Simulation summary

HSE06 predicts that Au2In2SnSb in R3m has a theoretical energy band gap of 0.00 eV.
vdW-DF-C09 gives AgLi2LaBi2 in P-3m1 a formation energy of -0.60 eV/atom.
r2SCAN gives TaCu5 in P-62m (+3% [0001] uniaxial strain) a volume of 12.9 Å3/atom.
LDA gives ZrGe3O8 in C2/m a hole eff. mass (directional harmonic avg.) of 1.530 m_e.
When C18H8N4O2 (C2/m) at ambient pressure is measured, the volume is 10.04 Å³/atom (296 K, diffraction). vdW-DF3-opt2 predicts that C18H8N4O2 in C2/m (at a pressure of 1 GPa) has a volume of 8.9 Å3/atom.
PBEsol predicts that ZrVCu2Ga4 in P4mm has a formation energy of -0.24 eV/atom.
HSE06 predicts that Sn2GeSi in R-3m has a theoretical energy band gap of 0.00 eV.
HSE06 predicts that GeSiO4 in Fdd2 (-1.5% [001] uniaxial strain) has a theoretical energy band gap of 6.48 eV.
In experiments on RbMnCl3 (phase not stated), the ordered moment is 3.9 μB (for Mn, 4.2 K, from (100)+(003)+(101) magnetic lines, neutron diffraction). r2SCAN gives RbMnCl3 in Pm-3m a polycrystalline shear modulus in the Voigt-Reuss-Hill approximation of 19.62 GPa, an aggregate Young's modulus Y (VRH) of 49.82 GPa, a maximum local spin moment of 4.468 μB, a ν (Hill average) of 0.270, a longitudinal wave velocity of the polycrystalline aggregate of 4.394 km s⁻¹ and a transverse sound velocity vt of the polycrystalline aggregate of 2.468 km s⁻¹.
PBEsol predicts that 2H-copper gallium oxide in P63/mmc (-1% [0001] uniaxial strain) has an E_strain of 1.518 meV atom⁻¹ and a uniaxial stress σ (positive in tension) of -4.300 GPa.
r2SCAN predicts that Zn6S5Se in R3m has a formation energy of -0.95 eV/atom.
MS0 predicts that Ti2Rh2Co2ZnAl in P-4m2 (remark: doubtful: it includes the strain energy of another functional's geometry) has a formation energy of -0.76 eV/atom.
Experimentally, SnO2 (P42/mnm) has a band gap of 3.7 eV (n-type). HSE12s predicts that SnO2 in Fd-3m has a theoretical energy band gap of 4.02 eV.
PBEsol predicts that BAl3P2As2 in Cmm2 has a hole eff. mass (directional harmonic avg.) of 0.344 m_e, a polycrystalline shear modulus in the Voigt-Reuss-Hill approximation of 52.81 GPa, an aggregate Young's modulus Y (VRH) of 132.8 GPa, a ν (Hill average) of 0.258 and a Vickers hardness (empirical model) of 7.974 GPa.
optB88-vdW predicts that WPd2Se6 in C2/m (remark: doubtful: it includes the strain energy of another functional's geometry) has a formation energy of -0.19 eV/atom.
LDA gives GeSb2S4 in I-4m2 (remark: doubtful: it includes the strain energy of another functional's geometry) a formation energy of -0.31 eV/atom.
PET-OMAD-S (machine-learned potential) predicts that ZnWSe4 in Cc has a B0 of 31 GPa.
r2SCAN gives LaNiSb in P63/mmc (under biaxial strain of +3.6% in the (10-10) plane) a volume of 24.6 Å3/atom.
r2SCAN gives RbPaF6 in Cmme (remark: doubtful: it includes the strain energy of another functional's geometry) a formation energy of -3.80 eV/atom.
PET-OMat-S (machine-learned potential) predicts that TiMoNiAl5 in Pmm2 (remark: without LO-TO splitting) has a highest optical phonon frequency at Γ of 388 cm-1.
HSE06 gives tungsten mononitride in I41md a mean density of states in a window of roughly ±0.2 eV centred on EF of 0.293 states/eV per atom and a Fermi-surface average of vF of 7.226 10⁵ m/s.
r2SCAN gives Hf3IrPdIn3 in P-6 (in the Ti3IrPdIn3 lattice) an average nearest-neighbor distance ⟨dNN⟩ of 2.757 angstrom and an avg. NN distance at the Hf site (12 neighbors) of 2.933 angstrom.
HSE12s gives Hg3Zn3SSe5 in P3m1 (under biaxial strain of +2.4% in the (0001) plane) a theoretical energy band gap of 0.73 eV.
HSE06+D3 predicts that C6H8I4Hg2N2 in P-1 (at a pressure of 4 GPa) has a theoretical minimum direct energy gap of 2.708 eV.